DFT results

In the lab, unstrained ZrN (Fm-3m) shows a density of 7290 kg/m³, or 7.29 g/cm³ (theoretical pore-free density). PBEsol gives rock-salt ZrN [Fm-3m] (+3% uniaxial strain along [001]) a ρ of 7.262 g/cc, an avg. NN distance r$_{NN}$ of 2.266 Å, a distance from zirconium to the closest atom in its first coordination shell of 2.266 Å, a largest Zr–ligand distance in the first coordination shell of 2.344 Å and a mean transverse normal strain of -0.451 %.

PBEsol gives TaSTe [R3m] a N(E) within ~0.2 eV of E$_F$ of 0.967 states/eV per atom and an average band velocity magnitude at E$_F$ of 2.217 10⁵ m/s.

PET-OMat-S (machine-learned potential) gives trigonal ordered HgSe$_{0.5}$Te$_{0.5}$ [P3m1] an atomic volume of 33.9 Å³ per atom.

LAK gives orthorhombic W$_2$VTa$_3$N$_6$ [Pmm2] (remark: doubtful: it includes the strain energy of another functional's geometry) a formation energy from the elements of -0.88 eV atom⁻¹.

PBE gives orthorhombic ordered Ge$_{0.5}$Si$_{0.5}$O$_2$ [Cmmm] (+3% shear, axes [010] and [100]) a strain energy of 2.135 meV per atom and a τ of 2.521 GPa.

In the lab, PtYSb (F-43m) shows a volume of 23.05 Å³/atom (diffraction). PBEsol predicts that half-Heusler PtYSb has an atomic volume of 23.2 Å³ per atom.

MACE-MPA-0 (machine-learned potential) gives cubic MnMg$_6$O$_8$ [Fm$\bar{3}$m] a G$_{VRH}$ of 91.66 GPa, a Young's modulus (Voigt–Reuss–Hill average) of 224.1 GPa, a c$_{11}$ of 230.9 GPa, a c$_{12}$ of 86.51 GPa, a c$_{44}$ of 107.5 GPa and a Poisson's ratio (Hill) of 0.223.

MACE-MPA-0 (machine-learned potential) gives trigonal InSc$_2$N$_3$ [P$\bar{3}$m1] a relative energy vs. the C2/m ordering with 50% heteroatomic pairs of 11.92 meV per atom.

PBE gives Ag2In3 [P-3m1] a N(E) within ~0.2 eV of E$_F$ of 0.406 states/eV per atom.

PBEsol gives Li3LaBi2 [P-3m1] (-1% biaxial strain in the (0001) plane) a lowest ω$_{opt}$(Γ) (< 0 if imaginary) of 64.82 1/cm.

PBEsol gives orthorhombic Ni$_3$Cs$_2$P$_2$I$_2$ [Fmm2] (under 2 GPa) an a-axis lattice constant of 6.092 Å, a length of lattice vector b of 13.83 Å, a cell length c of 10.90 Å, a ρ of 5.478 g/cc, an avg. NN distance r$_{NN}$ of 2.562 Å and a distance from cesium to the closest atom in its first coordination shell of 3.516 Å.

HSE06 gives FeN [Fm-3m] (remark: not the ground state) a largest single-site spin moment (m$_{max}$) of 3.665 Bohr magnetons.

PBE+U gives triclinic VMn$_2$Ba$_2$F$_{12}$ [P$\bar{1}$] an atomic volume of 15.2 Å³ per atom.

HSE06@PBE predicts that an atomically thin sheet of BiSbSe$_3$ (remark: doubtful) has an electron affinity (EA) of 4.93 eV.

PBE predicts that a sheet of SnO (+2.25% uniaxial strain in its plane, at right angles to a shortest lattice vector) has an avg. NN distance r$_{NN}$ of 2.244 Å, an out-of-plane distance between the outermost atoms of 2.358 Å, a distance from oxygen to the closest atom in its first coordination shell of 2.244 Å, a largest O–ligand distance in the first coordination shell of 2.270 Å and an in-plane strain perpendicular to the loading direction of -2.329 %.

SevenNet-l3i5 (machine-learned potential) gives Cr5P4I4 [P3m1] (+3% biaxial strain in the (0001) plane) a strain energy of 11.40 meV per atom and an average of the two in-plane principal stresses (tension taken as positive) of 2.542 GPa.

PET-OMat-S (machine-learned potential) gives Sn2PbSi5 [Cmm2] (+2% biaxial strain in the (001) plane) an atomic volume of 26.7 Å³ per atom.

PET-OMat-S (machine-learned potential) gives Hf2ZrV [Imm2] a lowest ω$_{opt}$(Γ) (< 0 if imaginary) of 69.76 1/cm.

TPSS predicts that antiperovskite CdCNi$_3$ has a N(E) within ~0.2 eV of E$_F$ of 0.821 states/eV per atom.

GLLB-SC predicts that Al3As2PO12 [C2] has a theoretical lowest direct bandgap of 7.347 eV.

PBEsol predicts that MgZn3O4 [Amm2] (-2.4% biaxial strain in the (010) plane) has a largest Mg–ligand distance in the first coordination shell of 1.979 Å and a perpendicular strain ε$_⊥$ along the (010) normal of 2.660 %.

PBEsol predicts that monoclinic VTaTi$_2$C$_4$ [C2/m] (-1.5% equibiaxial strain in (001)) has an a-axis lattice constant of 9.937 Å, a length of lattice vector b of 2.998 Å, a cell length c of 5.300 Å, a ρ of 8.021 g/cc, an avg. NN distance r$_{NN}$ of 2.111 Å and a distance from titanium to the closest atom in its first coordination shell of 2.112 Å.

r2SCAN+D3(BJ) predicts that trigonal ordered WS$_{0.75}$Se$_{1.25}$ [P3m1] has an atomic volume of 19.5 Å³ per atom.

r2SCAN gives MnP-type PtSi a N(E) within ~0.2 eV of E$_F$ of 0.229 states/eV per atom.

rigid-ion Morse (force field) gives tetragonal TiZrBa$_2$O$_6$ [P4mm] (+3% equibiaxial strain in (110)) (remark: doubtful) a strain energy of 24.40 meV per atom and an average of the two in-plane principal stresses (tension taken as positive) of 8.981 GPa.

SevenNet-0 (machine-learned potential) predicts that Zn2Hg2SeTe3 [Pmm2] has a formation energy from the elements of -0.35 eV atom⁻¹.

In the lab, Sn (I41/amd) shows a volume of 27.06 Å³/atom (298 K, diffraction). PBE gives hexagonal close-packed Sn an atomic volume of 27.7 Å³ per atom.

PBE predicts that HfSi4C5 [P3m1] has a directional harmonic mean hole mass ⟨1/m$_h$*⟩⁻¹ of 0.428 m_0.

LDA gives monoclinic Zn$_2$MgO$_3$ [Cm] (+1.6% equibiaxial strain in (001)) (remark: doubtful) a strain energy of 3.634 meV per atom.

LAK gives rhombohedral ordered MnSe$_{0.5}$Te$_{0.5}$ [R3m] (FM spin arrangement) a net magnetic moment μ of 2.50 μB/atom.

LDA gives hexagonal In$_2$ZnGeO$_6$ [P$\bar{6}$m2] a formation energy from the elements of -1.79 eV atom⁻¹.

PBE gives Sr2Hg4CdTl [R-3m] (remark: without LO-TO splitting) a highest Γ-point phonon frequency of 107 1/cm.